Computed values

GGA-PBEsol predicts that rocksalt PbTe has a Hill-averaged shear modulus G_H of 27.55 GPa, a Hill-averaged Young's modulus of 68.67 GPa, a c11 of 126.7 GPa, a c12 of 4.37 GPa and a c44 of 15.08 GPa. Experimentally, it has a shear modulus of 22.6 GPa, a Young's modulus of 58 GPa, a C11 of 107.2 GPa (302 K, ultrasonic pulse-echo), a C12 of 7.7 GPa (300 K) and a C44 of 13.44 GPa (303.2 K, measured by Houston et al.). rev-vdW-DF2 gives AlN (P-6m2) a Hill-averaged shear modulus G_H of 49.91 GPa, a Hill-averaged Young's modulus of 129.1 GPa, a c11 of 405.6 GPa, a c12 of 276.9 GPa and a c13 of 32.25 GPa. Experiment gives AlN (P63mc) a shear modulus of 130 GPa (polycrystal, ultrasonic) and a Young's modulus of 340 GPa.